First-principles data

r²SCAN gives Ca6Nb10C15 [Im-3m] a bulk modulus B of 197 GPa.
r²SCAN gives the (100) facet of monoclinic LiCu3Zr2O6 [C2/m] (on: cation) an E_ads(H2O) on a metal or metalloid ion of -0.92 eV, an E_ads(NH3) on a metal or metalloid ion of -1.09 eV and an E_ads(H2O) − E_ads(NH3) on a metal or metalloid ion of 0.16 eV.
r2SCAN+rVV10 gives the (21-30) facet of hexagonal GeSi3C4 [P6_3mc] a surface energy per unit area of 3.50 J m⁻².
r²SCAN predicts that orthorhombic Ag2SiO3 [P2_12_12_1] has a net magnetic moment μ of 0.00 μB/atom.
r²SCAN gives the (101) facet of tetragonal HfV2Ga4 [I4/mmm] a surface energy per unit area of 1.54 J m⁻².
r2SCAN+rVV10 predicts that HgBeTe2 [P-42c] has a rigidity modulus of 23 GPa and a Young's modulus of 60 GPa.
r2SCAN+rVV10 predicts that spinel ZnIn2S4 has a net magnetic moment μ of 0.00 μB/atom.
r²SCAN gives the (10-17) surface of ScTi2Mo2Tc2 [R-3m] a vacuum work function of 4.49 eV.
r2SCAN+rVV10 predicts that the (031) facet of orthorhombic Ag13Cu4Te3I15 [Pmm2] has a surface energy per unit area of 0.20 J m⁻².
r²SCAN gives half-Heusler ZrRuTe (remark: without LO-TO splitting) an ω_max(Γ) of 210 cm-1.
r²SCAN gives the (010) facet of orthorhombic Sc2TiB5 [Cmcm] a surface energy per unit area of 2.19 J m⁻².
r²SCAN predicts that YS2 [P21/c] has a computed minimum direct band gap of 1.49 eV.
r²SCAN predicts that Ca4Pt [I4/mmm] has a mass density of 3.24 g/cc, an energy of cohesion of 3.29 eV atom⁻¹ and a N(EF) of 0.558 per eV per atom.
r²SCAN predicts that the (0001) facet of layered hexagonal MgMoN2 has an ionization energy of 3.60 eV.
HSE gives tetragonal PbZr3O8 [I-42m] a computed minimum direct band gap of 3.67 eV and a computed fundamental gap including spin–orbit effects of 3.61 eV.
the study of a defect in DD-RSH-CAM (in r2SCAN+rVV10's lattice) predicts that a H interstitial defect in α-As4S4 has a defect acceptor level above the VBM (DD-RSH-CAM) of 1.98 eV, a distance of the deepest charge transition level from the closer band edge, calculated with DD-RSH-CAM of 1.51 eV, an interstitial H donor level below the CBM (DD-RSH-CAM) of 1.51 eV and a ΔE_form(H_i, q = +1, EF = E_VBM) from DD-RSH-CAM with a H2(g) reservoir of -0.17 eV.
r²SCAN predicts that the (0001) facet of hexagonal Ni2PtGa3 [P6/mmm] (NSP calculation) has a vacuum work function of 4.43 eV.
r²SCAN gives rhombohedral CaMg2Ni9 [R-3m] a volume per atom of 13.1 Å3/atom.
HSE06, of the electrons alone, at long wavelengths gives orthorhombic LaHfTaO6 [P2_12_12_1] a refractive index n of 2.057 and a n_max − n_min of 0.048.
r2SCAN+rVV10 predicts that the (001) facet of tetragonal La3ScSe [P4/nmm] has a vacuum work function of 3.20 eV.
HSE gives rhombohedral CaMgO2 [R-3m] a computed minimum direct band gap of 6.09 eV.
r2SCAN+rVV10, against HSE06's band edges predicts that P on S's site in CdBeS2 [Pna21] has an acceptor ionization energy of 1.38 eV, a deepest defect transition level, from the nearer of the VBM and CBM of 1.38 eV, a peak position of the acceptor luminescence band of 1.92 eV and a classical capture barrier of 2.73 eV.
r²SCAN gives orthorhombic MgNi2H3 [Cmce] a bulk modulus B of 128 GPa.
HSE gives Pb2GeO6 [P42/mnm] a computed bandgap of 0.66 eV.
r2SCAN+U gives triclinic Cs3GaNb4W4O24 [P1] a mass density of 5.73 g/cc and a formation energy with respect to competing phases of 40 meV atom⁻¹.
r2SCAN+rVV10 gives the (001) surface of LaIr2Si2 [I4/mmm] (another cut) a vacuum work function of 2.36 eV.
r²SCAN predicts that the (130) surface of Zn3Ga2Sn2SiN8 [Pc] (remark: may be polar) has a surface energy per unit area of 1.78 J m⁻².
r²SCAN predicts that the (40-41) surface of Ni13Pd3B [R-3m] has a surface energy per unit area of 1.96 J m⁻².
r2SCAN+rVV10 predicts that rhombohedral RbNaO [R-3m] has an enthalpy of formation of -1.21 eV atom⁻¹.
r²SCAN gives tetragonal Pt7Si2Bi [I4/mmm] an enthalpy of formation of -0.49 eV atom⁻¹.
the study of doping limits (r2SCAN, against HSE06's band edges) predicts that monoclinic La2CdNiO6 [P2_1/c] has a Fermi-level limit for hole doping, measured upward from the top of the valence band of 0.59 eV, a depth of the n-type pinning level below the bottom of the conduction band of 0.58 eV and a lesser of the p-type doping limit above EV and the n-type doping limit below EC of 0.58 eV.
r²SCAN predicts that tetragonal InAl4N5 [I-4] has a r2SCAN high-frequency relative permittivity of 4.75. Experimentally, Al0.8In0.2N (alloy, P63mc) has an electronic permittivity of 4.57 (film, in the basal plane, 300 K, spectroscopic ellipsometry).